Calculated properties

When In2AlP2As [Imm2, no. 44] (-3% uniaxial strain along [010], other dimensions held) is calculated with GLLB-SC, the calculated minimum direct band gap is 2.124 eV. We ran PBE+D3(BJ) on chalcopyrite CuGaS2 and found that its calculated minimum direct band gap is 0.848 eV. In the lab, it shows a band gap of 2.44 eV (chalcopyrite). When FePI [Pmn2_1, no. 31] (-1% uniaxial strain along [010]) is calculated with DFT (r2SCAN), the calculated minimum direct band gap is 0.986 eV. When Sc2InAlN4 [Pmmm] (at 15 GPa) is calculated with hybrid DFT (HSE06), the calculated minimum direct band gap is 1.937 eV. We ran HSE06@PBE on calcium gold nitride (Ca2AuN) [Fm-3m, no. 225] (at 10 GPa) and found that its calculated minimum direct band gap is 1.458 eV. We ran DFT-PBEsol on ordered Ga0.25Al0.75P0.5As0.5 [Pm, no. 6] (+2.4% uniaxial strain along [001]) and found that its calculated minimum direct band gap is 1.099 eV. We ran GW (G0W0 from PBE) on ordered GaP0.5As0.5 [P-4m2, no. 115] (on the lattice of Al2PAs) and found that its calculated minimum direct band gap is 1.792 eV. Experiment gives GaP0.5As0.5 (alloy, F-43m) a smallest direct gap of 2.04 eV (polycrystal, 1e+17 carriers per cm³, 300 K, electroreflectance). When a 2D sheet of In6Se5S is calculated with hybrid DFT (HSE06), the calculated minimum direct band gap is 2.416 eV. When a 2D sheet of ordered PtSe0.75S0.75Te0.5 is calculated with HSEsol, the calculated minimum direct band gap is 1.016 eV. When InTe [R3m] is calculated with HSE06@PBE, the calculated minimum direct band gap is 0.662 eV. As measured, InTe (tetragonal TlSe-type, I4/mcm) has a band gap of 0.4 eV (77 K, scanning tunnelling spectroscopy). When spinel CdAl2O4 (-0.8% uniaxial strain along [001]) is calculated with LDA (VWN), the calculated minimum direct band gap is 2.726 eV. When K2ZnSiH8 [P3m1, no. 156] is calculated with r2SCAN+D3(BJ), the calculated minimum direct band gap is 2.772 eV.